First-principles data

- monoclinic gallium(III) oxide (100) surface, 6.0 Å film: PBEsol+D3 electron affinity 4.87 eV; vs observed: electron affinity 4 eV (single crystal, (100) face, photoemission spectroscopy)
- gallium aluminum oxide GaAl3O6 (R3, rhombohedral): HSE calculated widest gap near the Fermi level 6.408 eV, calculated gap between filled and empty levels 6.408 eV; vs observed: GaAl3O6 (alloy, R-3c): band gap 7.88 eV (film, XPS energy-loss onset)